First-principles data

crystal & space group & case & theory & result & expt. \\
\hline
NbHfO₄ & Cmmm & P = 8 GPa & GGA-PBEsol & mean atomic volume 12 Å³ per atom & - \\
HfMoN₂ & P6̄m2 & biaxial ε∥ = +2%, (0001) plane & GGA-PBE & mean atomic volume 11 Å³ per atom & - \\
PbSe & Fm3̄m & in the PbS lattice & PET-OMat-S (machine-learned potential) & arithmetic mean of the Voigt and Reuss shear moduli 24.02 GPa; Hill-averaged Young's modulus 64.32 GPa; second-order elastic constant C11 170.9 GPa; second-order elastic constant C12 14.30 GPa; second-order elastic constant C44 7.72 GPa; isotropic Poisson ratio (VRH) 0.339 & unstrained PbSe (Fm-3m): shear modulus 26.2 GPa (isotropic average of measured elastic constants), C12 19.3 GPa (300 K), Poisson's ratio 0.27 (polycrystal); unstrained PbSe (clausthalite, Fm-3m): Young's modulus 66.9 GPa; unstrained PbSe (cubic, Fm-3m): C11 117.8 GPa (single crystal, 298 K); unstrained PbSe (rock salt, Fm-3m): C44 16.42 GPa (195.8 K) \\
ordered Al₀.₅In₀.₅ & P4/mmm & +4.5% uniaxial strain parallel to [001] & r²SCAN & lowest optical phonon frequency at Γ (imaginary shown as negative) 78.82 cm⁻¹ & - \\
oP10-FeB₄ & - & biaxial ε∥ = -1.5%, (010) plane & vdW-DF-C09 & DOS near EF (about ±0.2 eV) 0.304 states/eV per atom & - \\
Pb₂HfNbO₆ & P4/mmm & - & GGA-PBE & mean atomic volume 14 Å³ per atom & - \\
Mg₃Sb₂ & P3̄m1 & biaxial ε∥ = -2.25%, (0001) plane & HSEsol & computed minimum direct energy gap 2.035 eV & - \\
CrW₃C₂N₂ & Fmm2 & biaxial ε∥ = +2.4%, (001) plane & GGA-PBE & mean atomic volume 10 Å³ per atom & - \\